Calculated properties

ScNaTe2 (space group No. 166) / GGA-PBEsol / volume 28.0 Å³/atom
Pb4SSeTe2 (space group No. 44) / GFN1-xTB (tight binding) / volume 27.9 Å³/atom
ZnPd2Ni5 (space group No. 139) / r²SCAN / volume 12.0 Å³/atom
Zr3MoSe6 (space group R-3) / GGA-PBEsol / volume 21.3 Å³/atom
Ni2Pd2Co3Mn (space group No. 115) / DFT-LDA / volume 11.4 Å³/atom
RuPd8Fe2 (space group No. 12) / r²SCAN / volume 14.6 Å³/atom
YGa2ScN4 (space group No. 25) / GGA-PBEsol / volume 13.6 Å³/atom
Mg6S2SeTe3 (space group No. 156) / PET-OMat-S (machine-learned potential) / volume 29.1 Å³/atom
Zn2GeSn3O6 (space group No. 8) / HSE / volume 16.6 Å³/atom
β-cristobalite SiO2 (space group No. 122), +2.4% biaxial strain in the (100) plane / non-SCC DFTB (tight binding) / volume 14.8 Å³/atom [experimental value: unstrained SiO2 (P3221): volume 12.56 Å³/atom (diffraction)]
Fe3CrTe4 (space group No. 215), -3% biaxial strain in the (001) plane / CHGNet 0.3.0 (machine-learned potential) / volume 20.8 Å³/atom
chalcopyrite ZnGeAs2 / vdW-DF-C09 / volume 23.2 Å³/atom [experimental value: volume 22.40 Å³/atom (diffraction)]
Sn3Zn2SeTe4 (space group R3m) / PET-MAD-S 1.6 (machine-learned potential) (remark: doubtful: it relaxed to a cell whose proportions differ from the given one's by over 8%) / volume 31.3 Å³/atom
Ti3Nb2V2N7 (space group R3m) / PET-MAD-S 1.6 (machine-learned potential) / volume 9.6 Å³/atom
Bi3Ca7O2 (space group No. 139), +0.8% biaxial strain in the (001) plane / PET-OMat-S (machine-learned potential) / volume 25.9 Å³/atom
PdCo2Sn4 (space group C2/m), +0.8% biaxial strain in the (100) plane / HSE / volume 18.5 Å³/atom